According to DFT (LDA), Ta3CrAl2C2 (P3m1) (+3% biaxial strain in the (0001) plane) has a volume per atom of 13.6 Å³/atom.
According to PET-OMAD-S (machine-learned potential), monoclinic Ca3PtCu (P21/m) has a volume per atom of 24.4 Å³/atom.
At the GFN1-xTB (tight binding) level, Ga4As3Bi (P-43m) shows a volume per atom of 27.3 Å³/atom.
At the CHGNet 0.3.0 (machine-learned potential) level, tetragonal Ti2Co3Ni2Al3 (P4mm) (+4.5% [100] uniaxial strain) shows a volume per atom of 12.4 Å³/atom.
In experiments on YNi2 (Fd-3m), the volume is 15.26 Å³/atom (diffraction). According to hybrid DFT (HSE06), C15 YNi2 has a volume per atom of 15.1 Å³/atom.
At the DFT (PBEsol) level, orthorhombic Sr3Zn6Sn3PbGe2 (Fmm2) shows a volume per atom of 23.1 Å³/atom.
According to PET-OMat-S (machine-learned potential), tetragonal Ru2Co2Cu (I4mm) has a volume per atom of 12.2 Å³/atom.
According to DFT (r2SCAN), LiIn2AsS2 (I-4m2) has a volume per atom of 24.6 Å³/atom.
According to DFT (PBEsol), orthorhombic InGe2Te3 (Immm) (+1.5% isotropic strain within the (001) plane) has a volume per atom of 27.4 Å³/atom.
At the DFT (PBEsol) level, tetragonal Pb4GeTe5 (I4) shows a volume per atom of 32.0 Å³/atom.
Experiment gives unstrained CrSi (P213) a volume of 12.33 Å³/atom (diffraction). At the DFT (PBEsol) level, monoclinic chromium monosilicide (P21/c) (-3% [100] uniaxial strain) shows a volume per atom of 11.5 Å³/atom.
At the mBEEF level, trigonal platinum triiodide (P321) shows a volume per atom of 35.7 Å³/atom.